Simulation summary

VWS₂Se₂ in P6̄m2, on the lattice of TaWS2Se2; r²SCAN; magnetization M 0.17 μB/atom
Ta2VSi6 in C222; SCAN; DOS near E_F (about ±0.2 eV) 0.377 states/eV per atom
Cs₆AuCuO₂ in P6̄m2; PBE+D3; calculated band-gap energy 1.53 eV
infinite-layer CaCoO₂ in P4/mmm; r2SCAN+rVV10; magnetization M 0.55 μB/atom
Na2SnO3 in Cmcm; PBEsol; lowest optical-branch frequency at the BZ center (negative for an imaginary mode) 106.1 cm⁻¹; mean electronic dielectric constant ε_∞ 3.256; orientationally averaged refractive index in the long-wavelength limit 1.804
wurtzite AlSb in P6₃mc; GW (G₀W₀@PBE); calculated band-gap energy 1.67 eV [experiment: AlSb (cubic, F-43m): band gap 1.62 eV (298 K)]
Se in P3₁21, -1.2% biaxial strain in the (0001) plane; PBE+D3(BJ); strain component in the direction normal to (0001) 0.665 %
ZrV2H4 in I41/a, +3.6% biaxial strain in the (110) plane, other dimensions held; PBE; calculated band-gap energy 0.00 eV
Pb6HgZnTe8 in P2/m; optB88-vdW; conduction-band effective mass 0.14 m₀
SnSi₂ in P6/mmm, at 3 GPa; PW91; DOS near E_F (about ±0.2 eV) 0.511 states/eV per atom; average electron speed at the Fermi level 12.18 10⁵ m/s
ZrCo₃B₂ in P6/mmm, -1% uniaxial strain along [11-20]; PET-OMAD-S (machine-learned potential); volume 10.0 Å3/atom [experiment: unstrained ZrCo3B2 (P6/mmm): volume 10.39 Å³/atom (diffraction)]
Tm3Eu2Pt3 in P63/mcm; PBE+U; cell parameter a 8.644 Å; unit cell dimension c 6.108 Å
Sc₃Al₂N₅ in R3̄m, -1% uniaxial strain along [0001]; PBEsol; calculated direct band gap 1.238 eV
MgHg₂N₂ in P3̄m1; PET-OMat-S (machine-learned potential); formation energy per atom 0.60 eV atom⁻¹
SnSSe, ultrathin sheet; r2SCAN+rVV10; calculated band-gap energy 1.26 eV
Sc₂GaAlO₆ in Cm; PET-OMat-S+D3(BJ) (machine-learned potential); volume 11.1 Å3/atom
TaNb₄N₅ in P6̄m2, -1% uniaxial strain along [11-20]; PBEsol; DOS near E_F (about ±0.2 eV) 0.098 states/eV per atom; ΔE vs. the undeformed cell 1.792 meV/atom; stress along the uniaxial loading direction (positive for tension) -5.417 GPa
VReS₄ in P3̄m1, +0.5% biaxial strain in the (0001) plane; optB88-vdW; DOS near E_F (about ±0.4 eV) 0.685 states/eV per atom; spin polarization near the Fermi level -7.26 %; max. atomic spin moment m_s 0.634 Bohr magnetons
FeCo₂Ni₄Au in Pmm2, +2% biaxial strain in the (100) plane, other dimensions held; PBE; DOS near E_F (about ±0.2 eV) 1.043 states/eV per atom; spin polarization near the Fermi level -68.82 %; max. atomic spin moment m_s 2.739 Bohr magnetons
MoTe₄Br in P1̄, at 1 GPa; r2SCAN+D3(BJ); longest Br bond length in the first coordination shell 3.165 Å; relative volume variation -3.861 %
WMoO4 in Cm, at 3 GPa; PBE+D3(BJ); calculated direct band gap 1.323 eV
NiBrI, ultrathin sheet; PBE+U; calculated band-gap energy 2.18 eV
Sc₂InGaO₆ in R3, -2.4% biaxial strain in the (0001) plane; PBEsol; strain component in the direction normal to (0001) 2.413 %
Ba₂ScTaO₆ in P4/mmm, -2.4% biaxial strain in the (001) plane; r²SCAN (remark: doubtful); conduction-band effective mass 0.45 m₀